Calculated properties

crystal & space group & system & functional & result & expt. \\
\hline
In$_2$Ga$_6$Te$_2$SbSe$_5$ & P3m1, #156 & middle pair & PBE+D3(BJ) & lattice constant a 7.937 Å; lattice constant c 15.94 Å; shortest distance between the two Sb atoms 5.606 Å & - \\
In$_2$AlAs$_3$ & I-4m2, #119 & substitutional Si impurity at the As site (SiAs) (next to 2 Al and 2 In), 1 in 15 & r²SCAN & lattice constant a 4.211 Å; lattice constant c 17.91 Å; mean distance from the doped site to its 4 nearest neighbours 2.512 Å; change in volume per atom 0.073 % & - \\
Ti$_2$PdZn & P4mm, #99 & - & GGA-PBE & lattice constant a 3.192 Å; lattice constant c 6.156 Å; density 7.081 g/cm³; mean distance to the nearest neighbour 2.702 Å; shortest distance between two atoms 2.683 Å & - \\
ordered YTiGe$_{0.5}$Si$_{0.5}$ & P4mm, #99 & substitutional Sn impurity at the Ge site (SnGe), 1 in 4 & LDA & lattice constant a 3.984 Å; lattice constant c 7.517 Å; mean distance from the doped site to its 9 nearest neighbours 2.925 Å; change in volume per atom 1.720 % & - \\
LaScGe & I4/mmm, #139 & - & r²SCAN & lattice constant a 4.378 Å; lattice constant c 16.23 Å; density 5.479 g/cm³; mean distance to the nearest neighbour 3.023 Å; shortest distance between two atoms 2.916 Å & - \\
B$_3$Al$_2$As$_5$ & C2, #5 & - & r²SCAN & lattice constant a 11.34 Å; lattice constant b 5.174 Å; lattice constant c 8.055 Å; density 4.487 g/cm³; mean distance to the nearest neighbour 2.168 Å; β of the conventional cell 133.8 ° & - \\
Mo6PtAl & Pm-3 & - & GGA-PBE & lattice constant a 4.991 Å; density 10.66 g/cm³; mean distance to the nearest neighbour 2.534 Å; mean distance from Pt to its 12 nearest neighbours 2.800 Å & - \\
ordered Si$_{0.5}$Sn$_{0.5}$ & P6$_3$mc, #186 & - & GGA-PBE & lattice constant a 4.273 Å; lattice constant c 7.037 Å; density 4.380 g/cm³; mean distance to the nearest neighbour 2.621 Å; shortest distance between two atoms other than H 2.621 Å & - \\
TiSi$_2$TaC$_4$ & P3m1, #156 & - & GGA-PBE & lattice constant a 3.227 Å; lattice constant c 10.81 Å & - \\
GaS & - & two-dimensional structure & GGA-PBE & lattice constant a 3.642 Å; height between the outermost atoms 4.671 Å & - \\
TiCuAl$_4$ & P4/nmm, #129 & substitutional vanadium impurity at the Ti site, 1 in 4 & GGA-PBE & lattice constant a 4.034 Å; lattice constant c 13.28 Å; mean distance from the doped site to its 8 nearest neighbours 2.645 Å; change in volume per atom -1.424 % & - \\
orthorhombic BaSi$_2$ & - & - & GGA-PBE & lattice constant a 9.093 Å; lattice constant b 6.746 Å; lattice constant c 11.58 Å & a = 8.92, b = 6.75, c = 11.57 Å (diffraction, on the paper's own axes) \\
4H-SnSe2 & P63mc & under -3% of biaxial strain in the (0001) plane & PBE+D3(BJ) & lattice constant a 3.724 Å; lattice constant c 12.34 Å & - \\
NbP & I4$_1$md, #109 & - & LDA & lattice constant a 3.301 Å; lattice constant c 11.21 Å; density 6.738 g/cm³; mean distance to the nearest neighbour 2.503 Å; shortest distance between two atoms 2.503 Å & a = 3.335, c = 11.379 Å (non-centrosymmetric tetragonal, 300 K, powder XRD), density = 6.5 g/cm³ (tetragonal, 298 K) \\
Sn$_5$SiC$_6$ & P31m, #157 & substitutional P impurity at the C site (PC) (site 3 of 3), 1 in 18 & r²SCAN & lattice constant a 6.101 Å; lattice constant c 5.755 Å; mean distance from the doped site to its 4 nearest neighbours 2.443 Å; change in volume per atom 3.381 % & - \\
ordered AlTe$_{0.5}$Se$_{0.5}$ & - & substitutional Cl impurity at the Se site (ClSe) in a sheet, 1 in 9 & GGA-PBEsol & lattice constant a 3.901 Å; height between the outermost atoms 5.083 Å; mean distance from the doped site to its 3 nearest neighbours 2.592 Å; change in area per atom 0.220 % & - \\
Bi2O2S & I4/mmm & - & GGA-PBEsol & lattice constant a 3.819 Å; lattice constant c 11.91 Å; density 9.216 g/cm³; mean distance to the nearest neighbour 2.479 Å; mean distance from Bi to its 4 nearest neighbours 2.302 Å & - \\
TiSnS$_3$Se & P3m1, #156 & substitutional Ta impurity at the Ti site (TaTi), 1 in 4 & PBE+D3(BJ) & lattice constant a 3.551 Å; lattice constant c 11.72 Å; mean distance from the doped site to its 6 nearest neighbours 2.533 Å; change in volume per atom 0.193 % & - \\
GeC & P3m1, #156 & substitutional B impurity at the C site (BC) (site 4 of 5), 1 in 20 & r²SCAN & lattice constant a 3.231 Å; lattice constant c 13.28 Å; mean distance from the doped site to its 4 nearest neighbours 2.008 Å; change in volume per atom 0.865 % & - \\
NaSnN & P6$_3$mc, #186 & substitutional In impurity at the Sn site (InSn), 1 in 8 & r²SCAN & lattice constant a 3.349 Å; lattice constant c 10.85 Å; mean distance from the doped site to its 3 nearest neighbours 2.190 Å; change in volume per atom 0.829 % & - \\
HfTi$_2$N$_3$ & P-3m1, #164 & substitutional F impurity at the N site (FN) (next to 6 Ti), 1 in 12 & GGA-PBEsol & lattice constant a 3.082 Å; lattice constant c 7.445 Å; mean distance from the doped site to its 6 nearest neighbours 2.309 Å; change in volume per atom 1.706 % & - \\
chalcopyrite MgSiAs2 & I-42d & Ge substituting for As, 1 in 16 & r²SCAN & lattice constant a 5.922 Å; lattice constant c 10.71 Å; mean distance from the doped site to its 4 nearest neighbours 2.531 Å; change in volume per atom 0.467 % & - \\
CdCl$_2$ & C2/m, #12 & - & rev-vdW-DF2 & lattice constant a 6.678 Å; lattice constant b 3.855 Å; lattice constant c 6.214 Å & - \\
FeAs$_2$ & Pnnm, #58 & substitutional Ir impurity at the Fe site (IrFe), 1 in 8 & GGA-PBEsol & lattice constant a 5.259 Å; lattice constant b 5.939 Å; lattice constant c 2.880 Å; mean distance from the doped site to its 6 nearest neighbours 2.448 Å; change in volume per atom 2.241 % & - \\